{"formula": "K3Ni2O5", "sg": "P-1", "xc": "r2SCAN+U", "volume per atom [Å^3/atom]": 16}
{"formula": "Mn2CoH5Se", "sg": "I4mm", "xc": "r2SCAN+rVV10", "volume per atom [Å^3/atom]": 11}
{"formula": "antiperovskite Na3OCl", "experimental value": "volume 18.18 Å³/atom (diffraction)", "xc": "r2SCAN", "volume per atom [Å^3/atom]": 18}
{"formula": "Mn3F8", "sg": "P2", "xc": "r2SCAN+U+rVV10", "volume per atom [Å^3/atom]": 13}